Compound  Symmetry  Case  Method  Remark  Result  measured
cubic V3Ru4Si  No. 229  -  r²SCAN  -  energy of formation -0.5 eV/atom  -
orthorhombic Cd2ZnSe2S  No. 36  -  DD-RSH-CAM with spin-orbit coupling  -  calculated band gap 2.5 eV  -
CrSi  P213  (100) surface  the study of adsorption in BEEF-vdW (on RPBE's structures)  -  spread of the adsorption energy of H over BEEF-vdW's ensemble 0.09 eV; spread of the adsorption energy of CO over BEEF-vdW's ensemble 0.21 eV; spread of the adsorption energy of H less that of CO over BEEF-vdW's ensemble 0.19 eV  -
orthorhombic ZrTaNi6 (100) surface  No. 51  NM calculation  r²SCAN  -  work function 4.7 eV  -
tetragonal thallium indium telluride  -  -  r²SCAN  -  calculated band gap 0.9 eV  band gap 0.86 eV (indirect)
rhombohedral Ag2Zn(CO3)2  No. 148  -  HSE  -  calculated band gap 3.1 eV  -
Fe3Al2Si3  P-1  -  HSE  -  calculated band gap 1.0 eV  band gap 0.18 eV (polycrystal, Arrhenius plot of resistivity)
orthorhombic Hg2CdTe2S  No. 36  copper at an interstitial site (Cu(i))  r2SCAN+rVV10  may include the filling of a band  binding energy of one added Cu atom -1.41 eV  -
orthorhombic bismuth oxysulphide  No. 58  cobalt at an interstitial site (Co(i))  the study of a defect (r2SCAN, against HSE06's band edges)  -  defect's formation energy in mid-gap, under the growth that favours it 0.92 eV; interstitial's formation energy in mid-gap, from its element 0.69 eV  -
tetragonal CuAg (001) surface  No. 129  -  r²SCAN  -  adsorption energy of whole H2O in r2SCAN -0.26 eV  -
orthorhombic MnAl6  -  -  r²SCAN  -  net moment 0.0 μB/atom  -
ScTi3N  Pmn21  -  r²SCAN  -  bulk modulus 114 GPa  -
tetragonal Zr2TaC3  No. 139  dilute P solute  r²SCAN  -  heat of solution of P on C's site -0.37 eV; heat of solution of P on C's site at saturation 1.71 eV; change of volume by one atom of P on C's site 10.3 Å³  -
trigonal Nb10Ge7  No. 162  -  r²SCAN  -  energy of formation -0.5 eV/atom  -
rhombohedral Y2Fe2Ni15  No. 166  -  r²SCAN  -  elongation of the equilibrium shape 1.01; flatness of the equilibrium shape 1; share of the equilibrium shape on its main form of face 24 %; mean surface energy of the equilibrium shape 2.113 J/m²; formation energy of a 5 nm particle 0.010 eV per atom; sphericity of the equilibrium shape 0.97  -
trigonal Rb2Tl2V2O7  No. 164  -  r²SCAN  -  net moment 0.0 μB/atom  -